orthorhombic ordered Ge0.75Si0.25 in #31 by GW (G0W0 from PBE) → calculated minimum direct band gap 0.621 eV
monoclinic MnScSe3 in #12 by rev-vdW-DF2 → magnetic moment 0.00 μB/atom
GeSb4SnTe8, ultrathin sheet, +2% in-plane biaxial strain by SCAN → valence band maximum below the vacuum level 4.86 eV
monoclinic GaInO3, under biaxial strain of +3% in the (001) plane by PBEsol → volume per atom 12.9 Å3/atom; vs observed: unstrained GaInO3 (P63/mmc): volume = 11.42 Å³/atom (diffraction)